First-principles data

When double perovskite tricalcium tungstate is calculated with r²SCAN, the calculated widest band gap in the vicinity of the Fermi level is 3.592 eV and the calculated electronic gap between occupied and empty levels is 3.592 eV. Experiment gives Ca3WO6 (P21/c) a band gap of 3.6 eV (powder, diffuse reflectance). We ran GGA-PBEsol on a free-standing 2D crystal of MoReW2O8 (remark: doubtful) and found that its DOS within ~0.4 eV of E_F is 0.281 states/eV per atom.